Simulation summary

NbTa5Sb2 (No. 115), ε_biax = +1% in the (001) plane by r2SCAN -> unit cell dimension a 5.333 angstrom, unit-cell parameter c 5.238 angstrom, mass density 13.83 g/cm³, mean nearest-neighbour (NN) spacing 2.718 angstrom, minimum first-shell distance around Sb 2.940 angstrom, maximum first-shell bond length around antimony 2.979 angstrom
TiCuKN2 (No. 115), +1% biaxial strain parallel to (001), zero out-of-plane strain by LDA -> orientationally averaged effective hole mass (harmonic average) 1.328 m₀
Ni4CoSi10 (No. 139), ε_biax = +0.5% in the (001) plane by GFN1-xTB (tight binding) -> average volume per atom 14.7 A^3/atom
ZrCdO3 (No. 161), uniaxial strain ε = -1.5% along [1-100] by PBE -> orientationally averaged effective hole mass (harmonic average) 2.275 m₀
NbTaAsP (No. 156) by MACE-MPA-0 (machine-learned potential) -> average volume per atom 16.3 A^3/atom
Sn2GeSi (No. 160), under 1.5 GPa pressure by PBEsol -> unit cell dimension a 4.244 angstrom, unit-cell parameter c 20.76 angstrom, mass density 5.203 g/cm³, mean nearest-neighbour (NN) spacing 2.490 angstrom, minimum first-shell distance around Si 2.381 angstrom, maximum first-shell bond length around silicon 2.589 angstrom
LiNCO (R3m) by LDA -> conduction-band effective mass 0.69 m₀
cubic BAs, strained +3.38% in shear between [110] and [001] by GFN1-xTB (tight binding) -> orientationally averaged effective hole mass (harmonic average) 0.220 m₀, E_strain 7.162 meV per atom, tangential stress 5.195 GPa
Cu2SBr2 (No. 47) by LDA -> softest optical mode frequency at q = 0 (negative if unstable) 18.54 cm⁻¹
As4SeS (No. 164) by MACE-MPA-0 (machine-learned potential) (remark: doubtful: it includes the strain energy of another functional's geometry) -> ΔEf 0.00 eV atom⁻¹
wurtzite GaN (P63mc), +0.8% biaxial strain in the (10-10) plane by HSE06@PBE -> calculated minimum vertical band gap 2.774 eV [measured: unstrained GaN (wurtzite, P63mc): band gap 3.4 eV (optical)]
NiIrMn6N2 (No. 123), under 5 GPa pressure by r2SCAN -> average volume per atom 10.0 A^3/atom
Pb2TeS (No. 115) by PBE -> mass density 5.634 g/cm³, mean nearest-neighbour (NN) spacing 2.954 angstrom, unit cell dimension a 4.946 angstrom, unit-cell parameter c 6.917 angstrom, average distance from the Pb site to its 4 nearest neighbors 3.024 angstrom
InBN2 (No. 160) by PBE -> conduction-band effective mass 0.15 m₀
MoHfO5 (No. 5) by PBE -> average volume per atom 12.6 A^3/atom
rock salt ZnO, ε_biax = +0.8% in the (001) plane by RPBE -> orientationally averaged effective hole mass (harmonic average) 0.795 m₀ [measured: unstrained ZnO (wurtzite, P63mc): hole mass 0.59 m_e (single value)]
Ge2C3 (R3m), -1.5% biaxial strain in the (0001) plane by rev-vdW-DF2 -> average volume per atom 10.9 A^3/atom
In3P2As (No. 20) by MS2 (remark: doubtful: it includes the strain energy of another functional's geometry) -> ΔEf -0.21 eV atom⁻¹
WMo3Se8 (No. 44) by GFN1-xTB (tight binding) -> conduction-band effective mass 1.07 m₀
AlInScN3 (No. 156), uniaxial strain ε = -4.5% along [1-100] by GW (G₀W₀@PBE) -> calculated energy band gap 2.63 eV
CdO (No. 136) by PBEsol -> average volume per atom 17.0 A^3/atom [measured: CdO (Fm-3m): volume 12.94 Å³/atom (diffraction)]
GeSiO4 (P-421m) by PBE -> softest optical mode frequency at q = 0 (negative if unstable) 189.7 cm⁻¹, one-third of the trace of the high-frequency dielectric tensor 3.945, n_avg (long-wavelength limit, mean over directions) 1.986, birefringence Δn (ne − no) 0.070
AlGaIn2O6 (No. 187), uniaxial ε_[0001] = +1.6%, ε⊥ = 0 by LDA (remark: doubtful) -> orientationally averaged effective hole mass (harmonic average) 1.921 m₀
KO3Br (No. 160) by PBE -> conduction-band effective mass 0.86 m₀